Within PET-OMat-S+D3(BJ) (machine-learned potential), a freestanding sheet of BiSbSe₂Te (under an in-plane biaxial strain of +2.25%) (remark: without LO-TO splitting) is found to have a highest phonon wavenumber at q = 0 (without LO–TO splitting) of 179 cm-1.
Within DFT-LDA, ordered Sn₀.₅Ge₀.₄Si₀.₁ (Cm, no. 8) (remark: without LO-TO splitting) is found to have a highest phonon wavenumber at q = 0 (without LO–TO splitting) of 364 cm-1.
Within PET-OMat-S (machine-learned potential), HfS2 (Fd-3m) (remark: without LO-TO splitting) is found to have a highest phonon wavenumber at q = 0 (without LO–TO splitting) of 326 cm-1. As measured, HfS2 (1T, P-3m1) has a highest zone-centre phonon of 340.2 cm⁻¹ (300 K, Raman scattering).
Within MACE-MPA-0 (machine-learned potential), zincblende InSb (F4̄3m, no. 216) (remark: without LO-TO splitting) is found to have a highest phonon wavenumber at q = 0 (without LO–TO splitting) of 171 cm-1. In the lab, it shows a highest zone-centre phonon of 179.6 cm⁻¹ (zincblende, 300 K, polarized micro-Raman).
monoclinic ZnWO₄ (+1.5% strain along [100], no Poisson relaxation) was studied in DFT (PBEsol) (remark: without LO-TO splitting), where its highest phonon wavenumber at q = 0 (without LO–TO splitting) equals 867 cm-1. Experimentally, unstrained ZnWO4 (P2/c) has a highest zone-centre phonon of 906.9 cm⁻¹ (Raman scattering).
KAu₃S₂ (C2/m, no. 12) was studied in PET-MAD-S 1.6+D3(BJ) (machine-learned potential) (remark: doubtful: it relaxed to a cell whose proportions differ from the given one's by over 8%; without LO-TO splitting), where its highest phonon wavenumber at q = 0 (without LO–TO splitting) equals 350 cm-1.
Within MACE-MPA-0 (machine-learned potential), IrCo (C2/m) (remark: without LO-TO splitting) is found to have a highest phonon wavenumber at q = 0 (without LO–TO splitting) of 233 cm-1.
Within MACE-MPA-0 (machine-learned potential), La₂GaScO₆ (R3̄, no. 148) (remark: without LO-TO splitting) is found to have a highest phonon wavenumber at q = 0 (without LO–TO splitting) of 657 cm-1.
Within DFT (PBE), ordered In₀.₅Ga₀.₅As (P3m1, no. 156) (-1% equibiaxial strain in (0001)) (remark: without LO-TO splitting) is found to have a highest phonon wavenumber at q = 0 (without LO–TO splitting) of 236 cm-1.
Co₃Pt₂Ni₃ (P4mm, no. 99) was studied in EAM (force field) (remark: without LO-TO splitting), where its highest phonon wavenumber at q = 0 (without LO–TO splitting) equals 283 cm-1.
A freestanding sheet of InS (constrained to the InSe lattice) was studied in PET-OMAD-S+D3(BJ) (machine-learned potential) (remark: without LO-TO splitting), where its highest phonon wavenumber at q = 0 (without LO–TO splitting) equals 271 cm-1.
Within DFT (PBEsol), a freestanding sheet of MgH₂O₂ (remark: without LO-TO splitting) is found to have a highest phonon wavenumber at q = 0 (without LO–TO splitting) of 3837 cm-1.
Pd₃Co₂NiSi₃ (Pm, no. 6) was studied in SevenNet-l3i5 (machine-learned potential) (remark: without LO-TO splitting), where its highest phonon wavenumber at q = 0 (without LO–TO splitting) equals 424 cm-1.
Within DFT (PBEsol), Ti₃AlN₄ (P3m1, no. 156) (remark: without LO-TO splitting) is found to have a highest phonon wavenumber at q = 0 (without LO–TO splitting) of 684 cm-1.
Ba₂LaTaO₆ (R3̄, no. 148) (+3% equibiaxial strain in (0001)) was studied in DFT (PBE) (remark: without LO-TO splitting), where its highest phonon wavenumber at q = 0 (without LO–TO splitting) equals 715 cm-1.
wurtzite InN (P6₃mc, no. 186) (+1.5% [112̄0]/[0001] shear strain) was studied in DFT (PBEsol) (remark: without LO-TO splitting), where its highest phonon wavenumber at q = 0 (without LO–TO splitting) equals 561 cm-1. As measured, InN (F-43m) has a highest zone-centre phonon of 457 cm⁻¹ (film, Raman scattering).
Within GFN1-xTB (tight binding), ZrMoS₄ (P6̄m2, no. 187) (remark: doubtful: it relaxed to a cell whose proportions differ from the given one's by over 8%; without LO-TO splitting) is found to have a highest phonon wavenumber at q = 0 (without LO–TO splitting) of 366 cm-1.
Pb2TiRuO6 (Fm-3m) was studied in SevenNet-0 (machine-learned potential) (remark: without LO-TO splitting), where its highest phonon wavenumber at q = 0 (without LO–TO splitting) equals 734 cm-1.
ordered Ge₀.₂₅Si₀.₇₅ (P3m1, no. 156) (+1.6% strain along [0001], no Poisson relaxation) was studied in DFT (PBEsol) (remark: without LO-TO splitting), where its highest phonon wavenumber at q = 0 (without LO–TO splitting) equals 482 cm-1. In experiments on Ge0.25Si0.75 (diamond-type random alloy, Fd-3m), the highest zone-centre phonon is 502 cm⁻¹ (film, 300 K, Raman scattering).
Within SevenNet-l3i5 (machine-learned potential), Li2O (Pn-3m) (remark: without LO-TO splitting) is found to have a highest phonon wavenumber at q = 0 (without LO–TO splitting) of 763 cm-1. In the lab, Li2O (antifluorite, Fm-3m) shows a highest zone-centre phonon of 520 cm⁻¹ (powder, Raman spectroscopy).
Within PET-OMAD-S (machine-learned potential), NbSiC2 (P63mc) (remark: without LO-TO splitting) is found to have a highest phonon wavenumber at q = 0 (without LO–TO splitting) of 726 cm-1.
Within SevenNet-l3i5 (machine-learned potential), LiCdO₂ (R3̄m, no. 166) (remark: without LO-TO splitting) is found to have a highest phonon wavenumber at q = 0 (without LO–TO splitting) of 378 cm-1.
Within r2SCAN meta-GGA, a freestanding sheet of GeSb₂SeTe₃ (under an in-plane biaxial strain of +4%) (remark: without LO-TO splitting) is found to have a highest phonon wavenumber at q = 0 (without LO–TO splitting) of 168 cm-1.
rock-salt YAs (Fm-3m) was studied in PET-OMat-S (machine-learned potential) (remark: without LO-TO splitting), where its highest phonon wavenumber at q = 0 (without LO–TO splitting) equals 165 cm-1.